Computed values

* YAgOS (space group P3m1, #156): HSE06@PBE calculated min. direct gap 2.353 eV
* ordered AlSb0.25As0.75 (space group P-43m, #215), under biaxial strain of +2.25% in the (001) plane: PBE0 calculated min. direct gap 1.944 eV
* gallium phosphide (space group R-3m, #166), (11-20) biaxial strain, ε∥ = +1%, ε⊥ = 0: PBE+D4 calculated min. direct gap 1.153 eV; vs measured: unstrained GaP (F-43m): smallest direct gap = 2.78 eV (E0 end point of the alloy series)
* Al4Te2SeS (space group P3m1, #156), at 2 gigapascals: HSE06@PBE calculated min. direct gap 1.910 eV
* ordered CdSe0.5Te0.5 (space group P-4m2, #115): GW (G0W0@PBE) calculated min. direct gap 1.081 eV
* Ba2AgSb (space group Fm-3m), -1.5% biaxial strain in the (001) plane: optB88-vdW (remark: doubtful: the gap is so narrow that the bands may be crossed or inverted) calculated min. direct gap 0.661 eV
* YLuAl2O6 (space group I-42m, #121), at 20 gigapascals: DFT (PBE) calculated min. direct gap 3.804 eV
* ordered Ge0.5Si0.5O2 (space group C2221, #20), uniaxial strain ε = +1% along [001]: DFT (PBE) calculated min. direct gap 4.228 eV
* WMoS2Te2 (space group P3m1, #156), under biaxial strain of +1.5% in the (0001) plane: GW (G0W0@PBE) calculated min. direct gap 1.574 eV
* LiNbO3-type zinc metastannate: LDA+U calculated min. direct gap 1.621 eV; vs measured: band gap = 3.4 eV
* Hg3Zn3S5Te (space group P3m1, #156): r2SCAN meta-GGA (remark: doubtful: the gap is so narrow that the bands may be crossed or inverted) calculated min. direct gap 0.070 eV
* SnHf3O8 (space group P3m1, #156): HSE06@PBE calculated min. direct gap 5.546 eV
* ordered Ge0.75Si0.25 (space group R3m, #160): HSE06@PBE calculated min. direct gap 0.791 eV
* HfZrTi2O8 (space group Pm, #6), uniaxial strain ε = -1% along [001]: DFT (PBEsol) calculated min. direct gap 3.419 eV
* PbCaTiZrO6 (space group F-43m, #216): HSE06 hybrid DFT calculated min. direct gap 4.057 eV
* ordered Hf0.5Ti0.5O2 (space group Pmmn, #59), at 2 gigapascals: DFT (PBEsol) calculated min. direct gap 2.252 eV
* niobium nitride (space group I41md, #109): HSEsol calculated min. direct gap 1.111 eV
* Ga3AlB2N6 (space group Cm, #8): HSE06 hybrid DFT calculated min. direct gap 4.094 eV
* Sr3AlAs3 (space group Cmce, #64): HSE06@PBE calculated min. direct gap 1.655 eV
* Pb2TiHfO6 (space group Pmm2, #25), under biaxial strain of -3% in the (001) plane: r2SCAN0 calculated min. direct gap 4.624 eV
* Cu2AlGaO4 (space group P-3m1, #164), under biaxial strain of -1.6% in the (10-10) plane: WC calculated min. direct gap 2.049 eV
* TiSi3O8 (space group Immm, #71): DFT (PBE) calculated min. direct gap 1.732 eV
* hexagonal yttrium oxysulphide: DFT-LDA calculated min. direct gap 3.136 eV
* fluorite CdF2 (space group Fm-3m), at 8 GPa: r2SCAN meta-GGA calculated min. direct gap 4.365 eV; vs measured: CdF2 (Fm-3m) at ambient pressure: smallest direct gap = 8.7 eV